Simulation summary

According to SevenNet-0+D3(BJ) (machine-learned potential), α-Cs3Sb2Cl9 [P321] (under biaxial strain of -0.75% in the (11-20) plane) has a mean atomic volume of 33 Å^3/atom. As measured, unstrained Cs3Sb2Cl9 (P321) has a volume of 33.68 Å³/atom (diffraction). At the PET-OMat-S+D3(BJ) (machine-learned potential) level, Mo2Se3Te [P3m1] (P3m1 ordering, 24% unlike pairs) shows a mean atomic volume of 21 Å^3/atom. At the GGA-PBEsol level, beta-HgS shows a mean atomic volume of 26 Å^3/atom. In experiments on it, the volume is 25.05 Å³/atom (diffraction). At the GGA-PBE level, Si3Ge [P-4m2] shows a mean atomic volume of 21 Å^3/atom. At the GGA-PBE level, S [Pm-3m] (+0.5% uniaxial strain along [111]) (remark: doubtful: the k-mesh, or the interpolation on it, may be too coarse) shows a mean atomic volume of 17 Å^3/atom. Measurements on unstrained S (Fddd) find a volume of 26.15 Å³/atom (293 K, diffraction). At the GGA-PBE level, GaAlBi2 [P-4m2] shows a mean atomic volume of 34 Å^3/atom. At the PET-MAD-S 1.6 (machine-learned potential) level, Y2In2AlN5 [Imm2] shows a mean atomic volume of 13 Å^3/atom. According to GGA-PBEsol, the niobium phosphide NbP [P63/mmc] (starting model isostructural with NiAs) has a mean atomic volume of 16 Å^3/atom. At the PET-MAD-S 1.6 (machine-learned potential) level, Ge2N2O [Cmc21] (under biaxial strain of +2% in the (100) plane) shows a mean atomic volume of 14 Å^3/atom. In the lab, unstrained Ge2N2O (Cmc21) shows a volume of 13.68 Å³/atom (diffraction). At the PET-OMAD-S (machine-learned potential) level, the tin germanide SnGe [Imm2] shows a mean atomic volume of 29 Å^3/atom. At the rigid-ion Morse (force field) level, SnGeSi2O8 [P3] shows a mean atomic volume of 20 Å^3/atom. At the GGA-PBEsol level, TiSi2O6 [C222] shows a mean atomic volume of 16 Å^3/atom.